Q: What does r2SCAN give for Ti2V2Si2C in Cm?
A: The length of lattice vector a is 10.01 angstrom, the b-axis lattice constant is 2.984 angstrom, the c is 7.236 angstrom, the density is 4.747 g/cc, the avg. NN distance r$_{NN}$ is 2.164 angstrom and the lattice angle β of the conventional cell is 120.7 degrees.

Q: What does HSE06+D3 give for H3PO4 in Cm?
A: The length of lattice vector a is 6.117 angstrom, the b-axis lattice constant is 6.255 angstrom, the c is 4.494 angstrom, the density is 2.130 g/cc, the avg. NN distance r$_{NN}$ is 1.104 angstrom and the lattice angle β of the conventional cell is 117.3 degrees.
Experimentally, H3PO4 (monoclinic, P21/c) has a density of 2 g/cm³ (single crystal, 298 K, X-ray lattice constants).

Q: What does r2SCAN give for Na5NpO6 in C2/m?
A: The length of lattice vector a is 5.783 angstrom, the b-axis lattice constant is 9.940 angstrom, the c is 5.712 angstrom, the density is 4.832 g/cc, the avg. NN distance r$_{NN}$ is 2.163 angstrom and the lattice angle β of the conventional cell is 110.3 degrees.
In experiments on Na5NpO6 (C2/m), a = 5.829, b = 9.996, c = 5.758 Å (298 K, powder X-ray diffraction, on the paper's own axes).

Q: What does rVV10 give for tetragonal Ag$_2$CoI$_4$ in P$\bar{4}$2m, no. 111 (parallel (FM) spin order)?
A: The length of lattice vector a is 6.673 angstrom, the c is 5.738 angstrom, the density is 5.084 g/cc and the avg. NN distance r$_{NN}$ is 2.721 angstrom.

Q: What does HSE06 give for tetragonal Co$_2$WSi$_3$ in P$\bar{4}$m2, no. 115?
A: The length of lattice vector a is 3.832 angstrom, the c is 5.394 angstrom, the density is 8.091 g/cc, the avg. NN distance r$_{NN}$ is 2.341 angstrom, the shortest Si–neighbor distance in the first coordination shell is 2.336 angstrom and the largest Si–ligand distance in the first coordination shell is 2.350 angstrom.

Task: estimate the PBEsol result for tetragonal AlCrRh$_4$Ga$_2$ in P4/mmm, no. 123 (at p = 3 GPa).
Answer: length of lattice vector a 4.201 angstrom, c 5.948 angstrom, density 9.966 g/cc, avg. NN distance r$_{NN}$ 2.568 angstrom, shortest Al–neighbor distance in the first coordination shell 2.563 angstrom and largest Al–ligand distance in the first coordination shell 2.563 angstrom

Q: What does r2SCAN give for cubic Pt$_7$Al in Fm$\bar{3}$m, no. 225 (+3% axial strain in the [111] direction)?
A: The length of lattice vector a is 7.868 angstrom, the density is 19.01 g/cc, the avg. NN distance r$_{NN}$ is 2.745 angstrom, the shortest Pt–neighbor distance in the first coordination shell is 2.745 angstrom, the largest Pt–ligand distance in the first coordination shell is 2.818 angstrom and the ⟨ε$_⊥$⟩ is -0.968 %.

Task: estimate the r2SCAN result for orthorhombic strontium zirconium oxide in Cmcm, no. 63 (at p = 5 GPa).
Answer: length of lattice vector a 8.093 angstrom, b-axis lattice constant 8.208 angstrom, c 8.165 angstrom, density 5.555 g/cc, avg. NN distance r$_{NN}$ 2.177 angstrom and shortest Zr–neighbor distance in the first coordination shell 2.079 angstrom
In the lab, SrZrO3 (Pnma) at ambient pressure shows a density of 5.45 g/cm³.

Task: estimate the r2SCAN result for tetragonal YFe$_2$GeP in I4mm, no. 107 (-1.2% axial strain in the [110] direction).
Answer: length of lattice vector a 3.881 angstrom, c 9.692 angstrom, density 6.921 g/cc, avg. NN distance r$_{NN}$ 2.370 angstrom, shortest Y–neighbor distance in the first coordination shell 3.013 angstrom and largest Y–ligand distance in the first coordination shell 3.881 angstrom

Q: What does r2SCAN give for In5PSb4 in Cmmm (at 1 GPa)?
A: The length of lattice vector a is 5.687 angstrom, the b-axis lattice constant is 23.53 angstrom, the c is 4.025 angstrom, the density is 6.733 g/cc, the avg. NN distance r$_{NN}$ is 2.963 angstrom and the shortest Sb–neighbor distance in the first coordination shell is 3.015 angstrom.

Task: estimate the r2SCAN result for orthorhombic dicalcium plumbide in Pnma, no. 62 (remark: doubtful: two programs disagree under PBEsol).
Answer: length of lattice vector a 7.994 angstrom
In the lab, it shows a = 8.072, b = 5.1, c = 9.647 Å (cell quoted from ICSD entry 58920, on the paper's own axes).

Task: estimate the HSE06+D3 result for orthorhombic germyl chloride in Cmc2$_1$, no. 36 (at p = 3 GPa).
Answer: length of lattice vector a 6.600 angstrom, b-axis lattice constant 5.194 angstrom, c 7.835 angstrom, density 2.748 g/cc, avg. NN distance r$_{NN}$ 1.647 angstrom and shortest Ge–neighbor distance in the first coordination shell 1.507 angstrom